{"formula": "rhombohedral diantimony triselenide", "case": "neutral missing antimony atom (VSb), in the selenium-rich limit, using a cell of 35 atoms", "xc": "PET-OMAD-S+D3(BJ) (machine-learned potential)", "ΔEf [eV]": 0.72}
{"formula": "InAlAsSb", "sg": "P3m1", "case": "Pb substituting for In, 1 in 9", "xc": "PBE0", "total spin magnetic moment of the cell [μ_B]": 1, "largest on-site spin moment [μ_B]": 0.037}
{"formula": "alpha-NaFeO2-type sodium indate", "sg": "No. 166", "case": "neutral oxygen interstitial (O_{i}), biaxially strained by +2.4% in the (0001) plane (ordered-cell indices), supercell of 28 atoms", "xc": "HSE06@PBE", "calculated largest eigenvalue gap in the neighborhood of the Fermi level [eV]": 2.793, "calculated energy gap between occupied and unoccupied states [eV]": 2.793, "experiment": "undoped NaInO2 (rhombohedral delafossite, R-3m): band gap 3.9 eV (powder, diffuse reflectance spectroscopy)"}
{"formula": "B2 Co1 W2(100) surface", "sg": "No. 71", "case": "7.9-Å-thick slab", "xc": "GGA-PBE", "remark": "doubtful: it includes the strain energy of another functional's geometry", "surface energy σ [J/m2]": 3.94}
{"formula": "Mo1 S3 Se1 Ti1", "sg": "No. 156", "case": "antimony on the sulfur site (SbS) (site 3 of 3), substitution level 1/12", "xc": "PBE+D3(BJ)", "electronic DOS in a window of about ±0.4 eV centered on the Fermi energy [states/eV per atom]": 0.354}
{"formula": "As2 Ga3 N1(11-20) surface", "sg": "No. 156", "case": "7.4-Å-thick slab", "xc": "GGA-PBE", "ionisation energy [eV]": 5.01}
{"formula": "rock-salt lead monosulfide", "xc": "r²SCAN", "formation energy [eV/atom]": -0.69, "experiment": "formation enthalpy -100 kJ/mol, or -0.518 eV/atom (298 K)"}
{"formula": "Ge1 Si4", "sg": "No. 8", "case": "neutral missing silicon atom (VSi) (site 7 of 8), in the silicon-rich limit, using a cell of 30 atoms", "xc": "BLYP", "remark": "doubtful: it includes the strain energy of another functional's geometry", "ΔEf [eV]": 3.42}
{"formula": "Hf3 Sc1", "sg": "No. 194", "case": "zirconium on the scandium site (ZrSc), substitution level 1/6", "xc": "PET-OMat-S (machine-learned potential)", "energy of substitution [eV]": 0.00}
{"formula": "2H-CuGaO2", "sg": "P63/mmc", "case": "(10-10) surface, 7.6 Å film", "xc": "DFT-LDA", "calculated lowest direct bandgap [eV]": 1.409, "experiment": "bulk CuGaO2 (Pna21): band gap 1.47 eV (powder, diffuse reflectance absorption edge)"}
{"formula": "Re1 S8 Sn2 W1", "case": "2D sheet", "xc": "PET-OMat-S (machine-learned potential)", "formation energy [eV/atom]": -0.24}
{"formula": "Ag1 Al1 Cu1 Ni1", "sg": "No. 216", "case": "lead on the aluminum site (PbAl), substitution level 1/8", "xc": "GGA-PBE", "lattice parameter a [Å]": 6.073, "average nearest-neighbor distance at the 8-coordinate dopant site [Å]": 2.751, "change in average atomic volume [%]": 2.897}
{"formula": "Ag1 Cu1 In4", "sg": "No. 97", "xc": "GGA-PBE", "lattice parameter a [Å]": 6.893, "lattice parameter c [Å]": 5.530}
{"formula": "Ge1 Si1 Ti2(010) surface", "sg": "No. 187", "case": "7.0-Å-thick slab", "xc": "GGA-PBEsol", "average nearest-neighbor distance ⟨dNN⟩ [Å]": 2.442, "film thickness measured between the outermost atomic centers [Å]": 5.253, "minimum interatomic distance [Å]": 2.393}
{"formula": "Cl3 Li2 N3 Na1 Sc3(010) surface", "sg": "No. 8", "case": "10.0-Å-thick slab", "xc": "r²SCAN", "surface energy σ [J/m2]": 1.16}
{"formula": "C2 Hf3 N1(010) surface", "sg": "No. 71", "case": "4.6-Å-thick slab", "xc": "GGA-PBEsol", "WF [eV]": 2.86}